First-principles data

1. hexagonal In₂CuPdNi₂ in P-6m2: HSE06 density of states within about 0.2 eV of the Fermi level 0.346 states/eV per atom
2. HgV2O6 in Amm2: OFR2 volume 17.7 Å³/atom; vs measured: HgV2O6 (Pbca): volume 11.81 Å³/atom (diffraction)
3. tetragonal Sc₂FeGe₄Sn₂ in I4/mmm: PBEsol volume 18.9 Å³/atom
4. Cu3AsCl3 in Pm: HSE06 volume 21.9 Å³/atom
5. ScP in P-6m2, +1.5% uniaxial strain along [11-20]: CHGNet 0.3.0 (machine-learned potential) volume 20.0 Å³/atom; vs measured: unstrained ScP (Fm-3m): volume 18.74 Å³/atom (diffraction)
6. orthorhombic NiHf₃N in Cmcm: r²SCAN elastic Debye temperature 370.7 K
7. ScAg2AsS4 in P2/m: PBEsol onset of strong absorption (10 per μm) 1.329 eV, reflectance at 589 nm 50.59 %, refractive index at 589 nm 4.632, extinction coefficient at 589 nm 2.404, refractive index at 193 nm 1.383, extinction coefficient at 193 nm 1.849
8. BaCu2P2 in P4/nmm, +3% biaxial strain in the (001) plane: LDA+SOC density of states within about 0.2 eV of the Fermi level 0.421 states/eV per atom
9. rhombohedral AgK₅As₂ in R-3m, on the lattice of Rb5AgAs2: PBEsol (remark: doubtful) hole mass (harmonic mean over directions) 1.061 m_e
10. monoclinic Ni₄PtFe₃ in C2/m, -4.5% biaxial strain in the (010) plane, other dimensions held: PBEsol mean distance to the nearest neighbour 2.360 Å, shortest distance from Fe to its first shell of neighbours 2.341 Å, longest distance from Fe to its first shell of neighbours 2.520 Å
11. monoclinic ordered KTa₀.₅Nb₀.₅O₃ in Cm: PBEsol volume 12.7 Å³/atom
12. cubic Fe₃As in Pm-3n: HSE06 (remark: doubtful: it includes the strain energy of another functional's geometry) formation energy -0.06 eV/atom
13. monoclinic SnCdNaKS₄ in C2: PBEsol volume 24.2 Å³/atom
14. orthorhombic ordered CoZnSn₀.₅Ge₀.₅ in Amm2: r²SCAN lattice constant a 4.293 Å, lattice constant b 5.380 Å, lattice constant c 8.095 Å, density 7.815 g/cm³, mean distance to the nearest neighbour 2.434 Å
15. rhombohedral Zn₂SbMn₃O₈ in R-3m: r²SCAN (remark: not the ground state) net magnetic moment 1.00 μB/atom
16. tetragonal Cu₄PtPd₃ in P4/mmm, P4/mmm order with 50% unlike pairs: PBEsol density of states within about 0.4 eV of the Fermi level 1.145 states/eV per atom, energy relative to the Im-3m order 3.234 meV/atom
17. tetragonal CdBeSi₂As₄ in I-4: r²SCAN hole mass (harmonic mean over directions) 0.224 m_e
18. cubic GaIr₂Sc in Fm-3m: PBEsol bulk modulus 218 GPa
19. monoclinic Ge₃Hg₃Se₅Te in C2/m: PBEsol density of states within about 0.4 eV of the Fermi level 0.280 states/eV per atom
20. Al2B3P4As in R3m, -1% biaxial strain in the (0001) plane: PBEsol volume 15.1 Å³/atom
21. tetragonal Cu₂InYO₂Se₂ in P4mm: PBEsol volume 15.9 Å³/atom
22. rhombohedral TlScK₂Cl₆ in R3, R3 order with 30% unlike pairs: r²SCAN volume 31.1 Å³/atom
23. hexagonal Al₆PtCo in P-6m2: MACE-MPA-0 (machine-learned potential) elastic constant C11 153.2 GPa, elastic constant C12 174.9 GPa, elastic constant C13 60.30 GPa, elastic constant C33 284.3 GPa, elastic constant C44 33.25 GPa
24. UNi2P2 in I4/mmm, +1.5% uniaxial strain along [110]: HSE06 density of states within about 0.2 eV of the Fermi level 0.295 states/eV per atom, spin polarisation near the Fermi level 20.53 %, largest spin moment on one atom 2.034 μB
25. tetragonal Ag₂Y₃La in P4/mmm: r²SCAN density of states within about 0.2 eV of the Fermi level 1.043 states/eV per atom
26. tetragonal Pd₈Hf in I4/mmm, +3% uniaxial strain along [001]: r²SCAN-L density of states within about 0.2 eV of the Fermi level 0.948 states/eV per atom
27. CClF3 in Cmc21, at 4 GPa: rVV10 (remark: without LO-TO splitting) highest zone-center phonon frequency 1083 cm-1
28. tetragonal Al₂NiMn in P4/mmm: HSE06 (remark: doubtful; without LO-TO splitting) highest zone-center phonon frequency 311 cm-1
29. trigonal In₂B₆N₅P₃ in P3m1: PBEsol density of states within about 0.4 eV of the Fermi level 0.070 states/eV per atom
30. rhombohedral ordered Mg₀.₅Zn₀.₅Bi₂Se₄ in R3m: SOGGA mean electron effective mass 0.26 m_e
31. monoclinic Pb₂AgAs₃ in Cc: WC (remark: doubtful: it includes the strain energy of another functional's geometry) formation energy 0.22 eV/atom
32. eta-Sn₄Au in Ccce, +6.75% shear strain between [100] and [010]: PBEsol calculated band gap 0.00 eV